PBEsol run on tetragonal B7N4P3 [I-4m2, #119], uniaxial strain ε = +3% along [100] finished: energy relative to the unstrained cell = 11.05 meV/atom, uniaxial stress, positive in tension = 14.44 GPa
TM run on tetragonal Cs2RbNbOF5 [I4mm, #107], -1% (100) biaxial strain finished: computed band gap = 0.00 eV
HSE06 run on trigonal potassium cadmium bismuth bromide (KCdBiBr6) [P312, #149] finished: formation energy = -1.18 eV per atom
r2SCAN+D3(BJ) run on monoclinic Mo4SSe6Te [Cm, #8] finished: lattice constant a = 26.90 Å, lattice constant b = 3.314 Å, lattice constant c = 5.732 Å, density = 6.763 g/cm³, mean distance to the nearest neighbour = 2.511 Å, β of the conventional cell = 102.2 °
AM05 run on SrS [Pm-3m] finished: volume = 23.7 Å³ per atom; vs expt.: SrS (Fm-3m): volume 27.14 Å³/atom (diffraction)
LDA run on 4H-Ag [P63/mmc, #194], under uniaxial strain of -3% in the [0001] direction, other dimensions fixed finished: density of states within about 0.2 eV of the Fermi level = 0.275 states/eV per atom, mean Fermi velocity = 13.51 10⁵ m/s
PBEsol run on triclinic Fe8Pt6CoPd intermetallic [P-1, #2] finished: magnetic moment = 1.65 μB per atom
r²SCAN run on orthorhombic silver zinc aluminum telluride (Ag2ZnAlTe4) [Ama2, #40] finished: density of states within about 0.4 eV of the Fermi level = 0.334 states/eV per atom, energy relative to the I-4 order = 12.00 meV/atom
HSE06 run on KIrTe2 [R-3m] finished: bulk modulus = 49 GPa
HSE06 run on triclinic Li2ZnBr2I2 [P1, #1] finished: electron effective mass = 0.39 electron masses
PET-OMat-S+D3(BJ) (machine-learned potential) run on Cu2In2SSe3 [P1] finished: formation energy = -0.42 eV per atom
r²SCAN run on tetragonal Ru2CuAl intermetallic [P4/mmm, #123] finished: lattice constant a = 4.162 Å, lattice constant c = 2.980 Å, density = 9.416 g/cm³, mean distance to the nearest neighbour = 2.559 Å